First-principles data

compound & symmetry & case & method & remark & result & experimental value \\
\hline
beta-SeO$_{2}$ & - & - & r2SCAN+D3(BJ) & - & unit-cell edge length a 5.088 Å; lattice constant b 4.497 Å; unit-cell parameter c 7.425 Å; ρ 4.338 g/cm3; mean nearest-neighbor separation 1.684 Å; average distance from Se to its 3 nearest neighbors 1.745 Å & SeO2 (downeyite, P42/mbc): density = 4.15 g/cm³ \\
In2NP & P3m1 & - & DFT (r2SCAN) & - & unit-cell edge length a 3.852 Å; unit-cell parameter c 12.64 Å; ρ 5.613 g/cm3; mean nearest-neighbor separation 2.293 Å; shortest center-to-vertex distance in the N coordination polyhedron 2.155 Å; longest center-to-vertex distance in the N coordination polyhedron 2.291 Å & - \\
Pd4 S1 & P$\bar{4}$2$_{1}$c & -1% uniaxial deformation along [110] & DFT (r2SCAN) & - & unit-cell edge length a 5.133 Å; unit-cell parameter c 5.643 Å; ρ 10.23 g/cm3; mean nearest-neighbor separation 2.337 Å; shortest center-to-vertex distance in the Pd coordination polyhedron 2.330 Å; longest center-to-vertex distance in the Pd coordination polyhedron 2.502 Å & unstrained Pd4 S1 (P-421c): density = 10.27 g/cm³ (single crystal, 298 K); unstrained Pd4 S1 (tetragonal, Pd4Se type, P-421c): a = 5.115, c = 5.59 Å \\
Ir1 O4 V1 & Cmmm & - & DFT (r2SCAN) & - & unit-cell edge length a 6.350 Å; lattice constant b 6.351 Å; unit-cell parameter c 3.047 Å; ρ 8.300 g/cm3; mean nearest-neighbor separation 1.931 Å; average distance from V to its 6 nearest neighbors 1.934 Å & - \\
Hf4 S2 Se5 Te1 & P3m1 & - & r2SCAN+D3(BJ) & - & unit-cell edge length a 3.743 Å; unit-cell parameter c 24.86 Å; ρ 7.160 g/cm3; mean nearest-neighbor separation 2.643 Å & - \\
Al1 In1 Sb2 & P$\bar{4}$m2 & pressure: 1 GPa & DFT (r2SCAN) & - & unit-cell edge length a 4.472 Å; unit-cell parameter c 6.320 Å; ρ 5.062 g/cm3; mean nearest-neighbor separation 2.709 Å; shortest center-to-vertex distance in the Sb coordination polyhedron 2.678 Å; longest center-to-vertex distance in the Sb coordination polyhedron 2.801 Å & - \\
Mo4STe7 & P3m1 & - & rVV10 & - & unit-cell edge length a 3.549 Å; unit-cell parameter c 27.99 Å; ρ 7.119 g/cm3; mean nearest-neighbor separation 2.715 Å & - \\
Tl2SiSe3 & P-1 & - & DFT (r2SCAN) & - & unit-cell edge length a 6.983 Å; lattice constant b 6.990 Å; unit-cell parameter c 8.785 Å; ρ 6.209 g/cm3; mean nearest-neighbor separation 2.551 Å; average distance from Tl to its 8 nearest neighbors 3.523 Å & a = 6.875, b = 6.866, c = 8.731 Å (X-ray diffraction, on the paper's own axes), density = 6.49 g/cm³ (triclinic, X-ray density) \\
Ga1 Y2 & I4/mmm & - & DFT (r2SCAN) & - & unit-cell edge length a 3.462 Å; unit-cell parameter c 13.29 Å; ρ 5.162 g/cm3; mean nearest-neighbor separation 3.095 Å & - \\
In3Al3Sb2As4 & P3m1 & -1% biaxial strain in the (11-20) plane & hybrid DFT (HSE06) & - & unit-cell edge length a 4.259 Å; unit-cell parameter c 20.76 Å; ρ 4.892 g/cm3; mean nearest-neighbor separation 2.554 Å; shortest center-to-vertex distance in the Al coordination polyhedron 2.439 Å; longest center-to-vertex distance in the Al coordination polyhedron 2.648 Å & - \\
Cs1 H2 Rb1 S2 & Pm & ε$_{biax}$ = +1.5% in the (100) plane & hybrid DFT (HSE06) & - & unit-cell edge length a 4.715 Å; lattice constant b 5.383 Å; unit-cell parameter c 7.270 Å; ρ 2.607 g/cm3; mean nearest-neighbor separation 1.970 Å; shortest center-to-vertex distance in the H coordination polyhedron 1.343 Å & - \\
Ag1 F6 K1 & R$\bar{3}$m & pressure: 3 GPa & DFT (r2SCAN) & - & unit-cell edge length a 7.337 Å; unit-cell parameter c 6.939 Å; ρ 4.018 g/cm3; mean nearest-neighbor separation 1.991 Å; shortest center-to-vertex distance in the Ag coordination polyhedron 1.885 Å; longest center-to-vertex distance in the Ag coordination polyhedron 1.885 Å & - \\
chalcopyrite AgGaTe$_{2}$ & - & -0.75% uniaxial deformation along [110] & hybrid DFT (HSE06) & - & unit-cell edge length a 6.355 Å; unit-cell parameter c 12.20 Å; ρ 5.833 g/cm3; mean nearest-neighbor separation 2.678 Å; shortest center-to-vertex distance in the Te coordination polyhedron 2.640 Å; longest center-to-vertex distance in the Te coordination polyhedron 2.797 Å & unstrained AgGaTe2 (chalcopyrite, I-42d): a = 6.3 Å (300 K), density = 6.08 g/cm³ (298 K) \\
Hf5 O6 Zr1 & P$\bar{6}$ & - & DFT (r2SCAN) & - & unit-cell edge length a 5.225 Å; unit-cell parameter c 6.356 Å; ρ 11.93 g/cm3; mean nearest-neighbor separation 2.161 Å; shortest center-to-vertex distance in the Zr coordination polyhedron 2.264 Å; longest center-to-vertex distance in the Zr coordination polyhedron 2.264 Å & - \\
Cl2 Li1 Rb1 & Cmcm & - & DFT (r2SCAN) & - & unit-cell edge length a 4.125 Å; lattice constant b 14.45 Å; unit-cell parameter c 7.187 Å; ρ 2.532 g/cm3; mean nearest-neighbor separation 2.601 Å & - \\
In1 Sb1 Se2 Te1 & Cm & - & r2SCAN+D3(BJ) & - & unit-cell edge length a 7.038 Å; lattice constant b 4.067 Å; unit-cell parameter c 9.811 Å; ρ 6.174 g/cm3; mean nearest-neighbor separation 2.832 Å; average distance from Sb to its 6 nearest neighbors 2.976 Å & - \\
RbTlCuAuI4 & C2 & +1% uniaxial strain along [100] & hybrid DFT (HSE06) & - & unit-cell edge length a 12.30 Å; lattice constant b 9.054 Å; unit-cell parameter c 8.482 Å; ρ 5.126 g/cm3; mean nearest-neighbor separation 2.789 Å; shortest center-to-vertex distance in the Cu coordination polyhedron 2.459 Å & - \\
YScAl2N4 & R3m & - & DFT (r2SCAN) & - & unit-cell edge length a 3.109 Å; unit-cell parameter c 30.44 Å; ρ 4.769 g/cm3; mean nearest-neighbor separation 2.170 Å; shortest center-to-vertex distance in the Al coordination polyhedron 2.107 Å; longest center-to-vertex distance in the Al coordination polyhedron 2.137 Å & - \\
delafossite PtCoO$_{2}$ & - & - & DFT (r2SCAN) & - & unit-cell edge length a 2.822 Å; unit-cell parameter c 17.80 Å; ρ 11.61 g/cm3; mean nearest-neighbor separation 1.921 Å; shortest center-to-vertex distance in the O coordination polyhedron 1.894 Å; longest center-to-vertex distance in the O coordination polyhedron 2.000 Å & a = 2.82, c = 17.8 Å (delafossite) \\
Al2PSb & P3m1 & +3% uniaxial strain along [11-20] & DFT (r2SCAN) & - & unit-cell edge length a 4.103 Å; unit-cell parameter c 6.758 Å; ρ 3.418 g/cm3; mean nearest-neighbor separation 2.455 Å; shortest center-to-vertex distance in the P coordination polyhedron 2.382 Å; longest center-to-vertex distance in the P coordination polyhedron 2.499 Å & - \\
W3S8O & Cmmm & at 6 GPa & DFT (r2SCAN) & - & unit-cell edge length a 8.882 Å; lattice constant b 15.34 Å; unit-cell parameter c 4.344 Å; ρ 4.625 g/cm3; mean nearest-neighbor separation 2.232 Å; shortest center-to-vertex distance in the O coordination polyhedron 2.172 Å & - \\
Pt1 S2 & P6$_{3}$mc & - & r2SCAN+D3(BJ) & - & unit-cell edge length a 3.537 Å; unit-cell parameter c 10.60 Å; ρ 7.494 g/cm3; mean nearest-neighbor separation 2.385 Å; shortest center-to-vertex distance in the S coordination polyhedron 2.384 Å; longest center-to-vertex distance in the S coordination polyhedron 2.387 Å & Pt1 S2 (P-3m1): density = 7.85 g/cm³ (300 K) \\
CeFe2P2 & I4/mmm & - & DFT-PBEsol & doubtful & unit-cell edge length a 3.779 Å; unit-cell parameter c 9.929 Å; mean nearest-neighbor separation 2.348 Å; average distance from Fe to its 4 nearest neighbors 2.182 Å & - \\
B2 Co1 Ni1 & Amm2 & - & DFT (r2SCAN) & - & unit-cell edge length a 2.970 Å; lattice constant b 2.897 Å; unit-cell parameter c 7.206 Å; ρ 7.457 g/cm3; mean nearest-neighbor separation 1.929 Å & - \\
Bi4 Ca1 O8 Sr1 & Cm & - & r2SCAN+D3(BJ) & - & unit-cell edge length a 19.14 Å; lattice constant b 4.284 Å; unit-cell parameter c 5.961 Å; ρ 7.440 g/cm3; mean nearest-neighbor separation 2.113 Å; β (conventional cell) 94.44 ° & - \\
As2 Ba1 Cu4 & Cmmm & ε$_{biax}$ = +1.2% in the (100) plane & DFT (r2SCAN) & - & unit-cell edge length a 4.056 Å; lattice constant b 15.52 Å; unit-cell parameter c 4.174 Å; ρ 6.843 g/cm3; mean nearest-neighbor separation 2.558 Å; shortest center-to-vertex distance in the Ba coordination polyhedron 3.460 Å & - \\
TiGaSi & Cmcm & at 9 GPa & DFT (r2SCAN) & - & unit-cell edge length a 3.586 Å; lattice constant b 13.19 Å; unit-cell parameter c 3.557 Å; ρ 5.750 g/cm3; mean nearest-neighbor separation 2.508 Å; shortest center-to-vertex distance in the Ga coordination polyhedron 2.526 Å & - \\
MgAl$_{2}$O$_{4}$ spinel & Fd$\bar{3}$m & - & hybrid DFT (HSE06) & - & unit-cell edge length a 8.077 Å; ρ 3.587 g/cm3; mean nearest-neighbor separation 1.919 Å; average distance from Al to its 6 nearest neighbors 1.916 Å & a = 8.083 Å (face-centred cubic), density = 3.55 g/cm³ (spinel, specific gravity of mineral) \\
C16 Al$_{2}$Cu & - & - & DFT (r2SCAN) & - & unit-cell edge length a 5.992 Å; unit-cell parameter c 4.813 Å; ρ 4.517 g/cm3; mean nearest-neighbor separation 2.505 Å & a = 6.052, c = 4.878 Å (tetragonal), density = 4.34 g/cm³ (θ, tetragonal) \\
C1 N1 Nb1 Ti1 & I$\bar{4}$m2 & - & DFT (r2SCAN) & - & unit-cell edge length a 4.367 Å; unit-cell parameter c 8.734 Å; ρ 6.652 g/cm3; mean nearest-neighbor separation 2.151 Å & - \\
N & P63/mmc & - & HSE06+D3 & - & unit-cell edge length a 3.670 Å; ρ 1.074 g/cm3; mean nearest-neighbor separation 1.102 Å; shortest center-to-vertex distance in the N coordination polyhedron 1.102 Å; longest center-to-vertex distance in the N coordination polyhedron 1.102 Å & a = 4.046, c = 6.629 Å (β-N, stable above 35.6 K), density = 0.995 g/cm³ (β, hexagonal, X-ray) \\
NiPt5Cu4Ga2 & C2/m & at 4 GPa & DFT (r2SCAN) & - & unit-cell edge length a 7.838 Å; lattice constant b 6.945 Å; unit-cell parameter c 6.121 Å; ρ 15.02 g/cm3; mean nearest-neighbor separation 2.581 Å; shortest center-to-vertex distance in the Ni coordination polyhedron 2.611 Å & - \\